First-principles data

1. SrMgSe₂ (R3̄m), (0001) biaxial strain, ε = -1.5%: DFT (PBE) atomic volume 25.3 Å^3/atom
2. HfZrTi₂Si₈ (C222): PET-OMat-S (machine-learned potential) atomic volume 15.4 Å^3/atom
3. TiW (R3): r2SCAN meta-GGA atomic volume 16.3 Å^3/atom
4. scandium(III) selenide (R3̄m): PBE+D3(BJ) atomic volume 23.3 Å^3/atom
5. ScV₃As₅ (P6̄2m), pressure: 2 GPa: DFT (PBEsol) atomic volume 22.1 Å^3/atom
6. La₂Lu₂N₃F₃ (Pm), (001) biaxial strain, ε = +1%: MACE-MPA-0 (machine-learned potential) atomic volume 16.3 Å^3/atom
7. Li₂I₃ (R3̄c), pressure: 4 GPa: CHGNet 0.3.0 (machine-learned potential) atomic volume 26.7 Å^3/atom
8. CoHfF₆ (Fm3̄m): r2SCAN meta-GGA (remark: doubtful) atomic volume 16.2 Å^3/atom
9. ordered Sc₀.₇₅In₀.₂₅N (Pm3̄m): DFT (PBE) atomic volume 11.9 Å^3/atom
10. Zr3CN2 (P-3m1): PET-OMat-S (machine-learned potential) atomic volume 12.5 Å^3/atom
11. gallium phosphide: r2SCAN meta-GGA atomic volume 20.6 Å^3/atom; vs expt.: volume 20.24 Å³/atom (diffraction)
12. mercury(I) oxide (Pn3̄m): PET-MAD-S 1.6 (machine-learned potential) atomic volume 22.5 Å^3/atom
13. Ti (Im-3m): r2SCAN meta-GGA atomic volume 17.2 Å^3/atom; vs expt.: volume 17.68 Å³/atom (298 K, diffraction)
14. BaSrCr₂O₆ (Fm3̄m): PET-OMat-S (machine-learned potential) (remark: not the ground state) atomic volume 12.2 Å^3/atom
15. La2RuAlO6 (P4/mmm), at 16 GPa: DFT-LDA atomic volume 10.5 Å^3/atom
16. BiInSe₂Te (R3m): PBEsol+D3 atomic volume 27.0 Å^3/atom